Formula  Symmetry  Case  Theory  Remark  Result  measured
MgGeO3  R32  -  DFT-PBEsol  without LO-TO splitting  ω_max(Γ) 705 1/cm  MgGeO3 (R-3): highest zone-centre phonon 722 cm⁻¹ (powder, Raman and infrared spectroscopy)
ZnCdP4  Pc, no. 7  +1.5% [010]/[001] shear strain  DFT-PBEsol  -  theoretical E_gap 1.32 eV  -
L12 Pd3Sn  -  -  DFT-PBEsol  -  arithmetic mean of the Voigt and Reuss shear moduli 67.00 GPa; Hill-averaged Young's modulus 178.7 GPa; c11 245.6 GPa; c12 146.0 GPa; c44 81.69 GPa; ω_max(Γ) of the simulation cell 214.3 1/cm  -
Ta3NbNi2  Amm2, no. 38  -  MACE-MPA-0 (machine-learned potential)  -  arithmetic mean of the Voigt and Reuss shear moduli 32.17 GPa; Hill-averaged Young's modulus 91.13 GPa; ω_max(Γ) of the simulation cell 143.5 1/cm; Voigt-Reuss-Hill Poisson ratio ν_VRH 0.416; polycrystalline longitudinal sound velocity 4.109 km/s; transverse wave speed c_T in a polycrystalline solid 1.555 km/s  -
B2 RuAl  Pm-3m  -  DFT (r2SCAN)  -  electronic density of states near the Fermi level (within about 0.4 eV) 0.745 states/eV per atom; arithmetic mean of the Voigt and Reuss shear moduli 116.9 GPa; Hill-averaged Young's modulus 298.5 GPa; c11 347.5 GPa; c12 160.8 GPa; c44 135.8 GPa  shear modulus 106 GPa (polycrystal, experimental column of Table 8), Young's modulus 271 GPa (polycrystal, experimental column of Table 8)
MgScSi2  P4/mmm, no. 123  lattice parameters set to MgScGe2 values  MACE-MPA-0 (machine-learned potential)  without LO-TO splitting  ω_max(Γ) 245 1/cm  -
SnMoTe4  P-6m2  -  DFT (LDA)  -  cell volume per atom 26.1 Å³/atom  -
TiO2-II  Pbcn, no. 60  (001) biaxial strain, ε_∥ = -1.5%, ε_⊥ = 0  DFT-PBEsol  -  theoretical E_gap 2.71 eV  TiO2 (Pbcn): band gap 3.18 eV (powder, nanostructure, valence-loss EELS and UV-VIS diffuse reflectance)
LaGeNO2  Imma, no. 74  -  DFT (r2SCAN)  -  length of lattice vector a 5.493 Å; length of lattice vector b 7.552 Å; cell parameter along the c axis 5.583 Å; D_calc 7.386 g/cc; average nearest-neighbor distance ⟨d_NN⟩ 2.043 Å  -
Li2TlAsI6  R-3  +2% uniaxial strain along [0001], other dimensions held  DFT (r2SCAN)  -  wavenumber of the lowest-lying optical phonon at the Brillouin zone centre (negative if imaginary) 27.81 1/cm; ε_∞ (isotropic average) 5.144; isotropically averaged refractive index n(λ → ∞) 2.268  -
AgInSe2  R-3m, no. 166  +1.5% (11-20) biaxial strain  DFT (r2SCAN)  -  length of lattice vector a 3.996 Å; cell parameter along the c axis 20.20 Å; D_calc 6.883 g/cc; average nearest-neighbor distance ⟨d_NN⟩ 2.795 Å; shortest Se nearest-neighbour distance 2.765 Å; longest center-to-vertex distance in the Se coordination polyhedron 2.899 Å  AgInSe2 (α-NaFeO2 type, R-3m): a = 3.947, c = 19.884 Å (300 K, metastable high-pressure phase at 1 bar); unstrained AgInSe2 (chalcopyrite, I-42d): density 5.81 g/cm³ (X-ray)
InAl3SbAs3  P3m1, no. 156  +3% (10-10) biaxial strain  DFT (r2SCAN)  -  cell volume per atom 26.9 Å³/atom  -
CdHgZn6Te8  P3m1, no. 156  -  PET-MAD-S 1.6 (machine-learned potential)  -  compression modulus 44 GPa  -
CuAlTe2  I-42d  -  r²SCAN+D3(BJ)-ATM  -  theoretical E_gap 1.73 eV  band gap 2.06 eV
HfTiGa2  P4/mmm, no. 123  -  optB88-vdW  -  cell volume per atom 17.2 Å³/atom  -
CeIrCoO6  P312  -  DFT (r2SCAN)  -  wavenumber of the lowest-lying optical phonon at the Brillouin zone centre (negative if imaginary) -354.8 1/cm  -
Zn2YSi2  P4/mmm, no. 123  -  hybrid DFT (HSE06)  -  electronic density of states near the Fermi level (within about 0.4 eV) 0.243 states/eV per atom; ω_max(Γ) of the simulation cell 495.0 1/cm  -
CrP  Cmcm, no. 63  -  PET-OMat-S (machine-learned potential)  -  wavenumber of the lowest-lying optical phonon at the Brillouin zone centre (negative if imaginary) 107.7 1/cm  -
BeCdSeTe  Pmm2, no. 25  -  hybrid DFT (HSE06)  -  theoretical minimum direct energy gap 1.843 eV  -
Cu3SbS4  P-43m, no. 215  -2.4% uniaxial strain parallel to [111]  DFT-PBEsol  -  electronic density of states near the Fermi level (within about 0.2 eV) 0.292 states/eV per atom; E_strain 2.887 meV per atom; uniaxial tensile stress (negative in compression) -1.995 GPa  -
K2PdS2  Cmc21  -  hybrid DFT (HSE06)  -  hole effective mass (harmonic mean over directions) 1.460 mₑ; arithmetic mean of the Voigt and Reuss shear moduli 14.54 GPa; Hill-averaged Young's modulus 38.38 GPa; ω_max(Γ) of the simulation cell 335.8 1/cm; Voigt-Reuss-Hill Poisson ratio ν_VRH 0.320; polycrystalline longitudinal sound velocity 4.085 km/s  -
Cs3RbBr4  Cmmm, no. 65  -  DFT (r2SCAN)  -  wavenumber of the lowest-lying optical phonon at the Brillouin zone centre (negative if imaginary) 25.00 1/cm; ε_∞ (isotropic average) 2.438; isotropically averaged refractive index n(λ → ∞) 1.561  -
Li2ScBiTe4  P2/m, no. 10  lattice parameters set to Li2YBiTe4 values  DFT-PBEsol  -  wavenumber of the lowest-lying optical phonon at the Brillouin zone centre (negative if imaginary) 31.21 1/cm  -
CsSrInI6  P312  -  DFT (r2SCAN)  doubtful  hole effective mass (harmonic mean over directions) 7.620 mₑ  -
K4Pd2SO5  Cm  -  hybrid DFT (HSE06)  -  ω_max(Γ) of the simulation cell 537.4 1/cm  -
Pb3CdSe4  C2/m, no. 12  -0.75% (010) biaxial strain  SevenNet-0 (machine-learned potential)  -  E_strain 0.679 meV per atom; average of the two in-plane principal stresses (tension taken as positive) -0.525 GPa  -
NaLiHg2I6  Cm, no. 8  -  DFT-PBEsol  -  ΔE_f -0.84 eV per atom  -
CsOsF6  R-3, no. 148  +1.5% uniaxial strain parallel to [1-100]  PET-OMat-S (machine-learned potential)  without LO-TO splitting  ω_max(Γ) 627 1/cm  -
kesterite-type Cu2ZnGeTe4  -  -0.5% (001) biaxial strain  DFT-PBEsol  without LO-TO splitting  ω_max(Γ) 213 1/cm  -
Mg2NiZn3  R-3m, no. 166  -  PET-OMat-S (machine-learned potential)  -  c44 52.73 GPa; Voigt-Reuss-Hill Poisson ratio ν_VRH 0.237; polycrystalline longitudinal sound velocity 5.179 km/s; transverse wave speed c_T in a polycrystalline solid 3.039 km/s; θ_D from the mean sound velocity 402.7 K  -
BaZnPH  P3m1, no. 156  -  rSCAN  -  theoretical minimum direct energy gap 1.986 eV  -
Pb4MgSe2Te3  R3m, no. 160  -  MGGAC  -  theoretical E_gap 0.98 eV  -